{"compound": "orthorhombic boron phosphide", "space_group": "Fmm2", "method": "GFN1-xTB (tight binding)", "atomic volume [Å³ per atom]": 16.0, "lab value": "BP (F-43m): volume 11.68 Å³/atom (diffraction)"}
{"compound": "HfZrS3O", "space_group": "Pm", "method": "MACE-MPA-0 (machine-learned potential)", "atomic volume [Å³ per atom]": 19.8}
{"compound": "orthorhombic Fe₃NiB₄ (iron nickel boride)", "space_group": "Imm2", "system": "+1.2% equibiaxial strain in (010)", "method": "PBEsol", "electronic density of states near the Fermi level (within about 0.2 eV) [states/eV per atom]": 0.536, "spin polarization around the Fermi energy [%]": -54.49, "largest atomic spin magnetic moment [Bohr magnetons]": 1.402, "total energy per atom referenced to zero strain [meV per atom]": 3.221, "⟨σ∥⟩ (tension positive) [GPa]": 5.504}
{"compound": "HfZr3O8", "space_group": "Pm", "system": "-2.4% biaxial strain in the (001) plane", "method": "LDA", "hole effective mass mh* harmonically averaged over directions [m0]": 1.899}
{"compound": "hexagonal titanium arsenide", "space_group": "P6₃/mmc", "system": "-1% equibiaxial strain in (0001)", "method": "PBEsol", "electronic density of states near the Fermi level (within about 0.2 eV) [states/eV per atom]": 0.437}
{"compound": "orthorhombic Ta-Al compound Ta₃Al₅", "space_group": "Pmmm", "method": "PBE", "electronic density of states near the Fermi level (within about 0.2 eV) [states/eV per atom]": 0.508}
{"compound": "tetragonal potassium cadmium fluoride", "space_group": "P4/mmm", "system": "in the unit cell of KCoF₃", "method": "HSE06", "computed Eg [eV]": 5.00}
{"compound": "hexagonal Co-Ag compound CoAg", "space_group": "P-6m2", "method": "TPSS", "electronic density of states near the Fermi level (within about 0.2 eV) [states/eV per atom]": 0.671, "average Fermi velocity [10⁵ m/s]": 4.741, "spin polarization around the Fermi energy [%]": -56.37, "largest atomic spin magnetic moment [Bohr magnetons]": 1.831}